Simulation summary

At the r2SCAN level, K2AgSbO4 (space group I-4) (+2% biaxial strain in the (001) plane) shows a mean electronic dielectric constant ε_∞ of 3.286 and a polarization-averaged long-wavelength refractive index of 1.813. According to HSE06, TaRh2B4 (space group Immm) (-0.75% uniaxial strain along [001]) has a mean density of states in a window of roughly ±0.2 eV centred on E_F of 0.172 states/eV per atom, a strain energy E_s of 0.859 meV atom⁻¹ and a stress along the uniaxial loading direction (positive for tension) of -3.793 GPa. At the r2SCAN level, Sc2CF2 (space group P-3m1) shows a V/N of 12.6 Å³/atom. According to LDA, NaPS3 (space group Immm) has a formation energy of -0.61 eV/atom. At the r2SCAN+rVV10 level, β-As2Te3 (space group R-3m) (-1.6% biaxial strain in the (0001) plane) shows a strain energy E_s of 4.514 meV atom⁻¹ and an average in-plane stress (tensile positive) of -1.610 GPa. According to r2SCAN+D3(BJ), CdI2-type VI2 (space group P-3m1) (+3% uniaxial strain along [1-100]) has a largest local spin magnetic moment μ_spin of 2.822 μB, a strain energy E_s of 4.905 meV atom⁻¹ and a stress along the uniaxial loading direction (positive for tension) of 1.623 GPa. According to AFQMC, AlBrI2 (space group Cm) has a cohesive energy E_c of 2.883 eV/atom. According to HSEsol, Cr4Se5S3 (space group Cm) (remark: doubtful: a missing or small moment may come from starting with too little spin, or none) has a calculated VBM–CBM gap of 0.75 eV. According to LDA, Ti2NiAl8 (space group P4/mmm) has a V/N of 14.8 Å³/atom. At the r2SCAN+SOC level, Zr2TaC2 (space group C2/c) shows a V/N of 14.8 Å³/atom. According to r2SCAN, ordered ScSe0.5Te0.5 (space group P6_3/mmc) has a formation energy of -1.53 eV/atom. At the HSE06 level, Pb4Hg2Se4TeS (space group Cm) shows a formation energy of -0.37 eV/atom. According to HSE06, Ba3Mg2Cu2P4 (space group P-3m1) has a calculated VBM–CBM gap of 0.83 eV. According to r2SCAN, ordered Mg0.8Cd0.2Se (space group R3m) has a conduction-band effective mass of 0.20 m0. At the r2SCAN level, In3Al2Bi2 (space group C2/m) (on the lattice of In3Ga2Bi2) (remark: doubtful: it relaxed to a cell whose proportions differ from the given one's by over 8%) shows a lowest Γ-point phonon frequency excluding acoustic modes (imaginary reported as negative) of 16.77 cm-1. At the PBEsol level, RbNaI2O6 (space group Pm) shows a lowest Γ-point phonon frequency excluding acoustic modes (imaginary reported as negative) of -50.41 cm-1, a mean electronic dielectric constant ε_∞ of 3.898 and a polarization-averaged long-wavelength refractive index of 1.974. According to TASK, CaLaAlSi (space group Amm2) has a mean density of states in a window of roughly ±0.4 eV centred on E_F of 0.411 states/eV per atom. At the r2SCAN+D3(BJ) level, AuRhF4 (space group Cmmm) shows a conduction-band effective mass of 0.72 m0. According to PBEsol, KO2Cl (space group C2/c) has a V/N of 20.7 Å³/atom. As measured, KO2Cl (Cmcm) has a volume of 18.07 Å³/atom (293 K, diffraction). According to TPSS, In2Ga2AsSb3 (space group Pmm2) (+2% biaxial strain in the (100) plane, other dimensions held) has a calculated VBM–CBM gap of 0.00 eV. According to r2SCAN-L, NbRu2Zn (space group Fm-3m) (at 10 GPa) has a V/N of 14.1 Å³/atom. At the r2SCAN+SOC level, Sr2MgLi (space group P4mm) shows a V/N of 37.4 Å³/atom. At the WC level, KAlS2 (space group R-3m) shows a V/N of 20.5 Å³/atom. At the HSE06 level, ordered MgAs0.5P3.5 (space group P1) (-1% biaxial strain in the (001) plane) shows a calculated direct band gap of 1.194 eV, a strain energy E_s of 1.508 meV atom⁻¹ and an average in-plane stress (tensile positive) of -1.216 GPa. At the RS-DDH level, ScCuO2 (space group P-42_1m) shows a calculated direct band gap of 2.291 eV. As measured, ScCuO2 (3-layer polytype, R-3m) has an optical gap of 3.88 eV (powder, UV-vis absorption spectra). According to PET-OMat-S (machine-learned potential), TiNiCuAl (space group P6_3mc) has a bulk modulus B of 138 GPa. According to PET-OMat-S (machine-learned potential), In2S2Se (space group Cc) has a bulk modulus B of 18 GPa. At the HSE06 level, ZnAgAsO4 (space group Cmcm) shows a calculated VBM–CBM gap of 2.39 eV. At the r2SCAN level, CrTi2SiC4 (space group P3m1) shows a lowest Γ-point phonon frequency excluding acoustic modes (imaginary reported as negative) of 102.4 cm-1. At the PET-OMat-S (machine-learned potential) level, ScIr2AuB2 (space group Cmmm) shows a modulus of rigidity (Hill average) of 85.74 GPa, a Hill Young's modulus E_H of 225.9 GPa, a Poisson's ratio (Hill) of 0.318, a longitudinal acoustic velocity (polycrystalline average) of 4.958 km/s, a polycrystalline shear wave velocity of 2.564 km/s and a θ_D from elastic constants of 356.7 K. According to HSE06, Sr2WO5 (space group C2/c) (-1.2% biaxial strain in the (001) plane) has an ω_max(Γ) of the simulation cell of 902.3 cm-1, a strain energy E_s of 1.915 meV atom⁻¹ and an average in-plane stress (tensile positive) of -1.838 GPa. According to PBEsol, La2AgAuO6 (space group Pm) has a V/N of 14.8 Å³/atom.